At the PBE+D3(BJ) level, C1 Ge1 Si2 (R3m, No. 160) (remark: doubtful: it includes the strain energy of another functional's geometry) shows an energy of formation of 0.35 eV/atom.
According to LAK, Y2 Zn17 (R-3m, No. 166) (remark: doubtful: it includes the strain energy of another functional's geometry) has an energy of formation of -0.25 eV/atom. In the lab, it shows a formation enthalpy of -533 kJ/mol (298 K, Zn vapour pressure).
At the DFT-LDA level, Nb1 S2 Sc1 Se2 (C2/m, No. 12) (remark: doubtful: it includes the strain energy of another functional's geometry) shows an energy of formation of -1.24 eV/atom.
At the SevenNet-0 (machine-learned potential) level, delafossite LaCuO2 shows an energy of formation of -2.37 eV/atom.
According to PET-OMat-S (machine-learned potential), Ta3Sn (Pm-3n) has an energy of formation of -0.04 eV/atom.
According to DFT (PBE), Al4 N3 P1 (P-43m, No. 215) has an energy of formation of -1.04 eV/atom.
According to DFT (PBE), Al1 K8 Li1 P4 (C2/m, No. 12) has an energy of formation of -0.35 eV/atom.
At the DFT (PBE) level, LuAl3O6 (Cm) shows an energy of formation of -3.11 eV/atom.
At the PET-OMat-S (machine-learned potential) level, Hf1 Nb1 Si8 Ti4 Zr2 (Pmm2, No. 25) shows an energy of formation of -0.49 eV/atom.
According to DFT (PBEsol), Li4 N3 P1 Si2 (Amm2, No. 38) has an energy of formation of -0.28 eV/atom.
At the MACE-MPA-0 (machine-learned potential) level, Nb1 O6 Ru1 Sr2 (I4/m, No. 87) shows an energy of formation of -2.52 eV/atom.
According to PW91, Ge1 Mg1 Sb1 Y2 (Pmc21, No. 26) (remark: doubtful: it includes the strain energy of another functional's geometry) has an energy of formation of -0.77 eV/atom.
According to SevenNet-0 (machine-learned potential), 1T-TiSe2 (remark: doubtful: it includes the strain energy of another functional's geometry) has an energy of formation of -1.11 eV/atom.
According to PBE+D3(BJ), Al3P2As (Cm) (remark: doubtful: it includes the strain energy of another functional's geometry) has an energy of formation of -0.52 eV/atom.
According to DFT (PBE), ordered Hf0.25Zr0.25Ti0.5Ge0.5Si1.5 (C2, No. 5) (remark: doubtful: it includes the strain energy of another functional's geometry) has an energy of formation of -0.48 eV/atom.
At the DFT (r2SCAN) level, Ga3Al5As8 (Cm) shows an energy of formation of -0.56 eV/atom.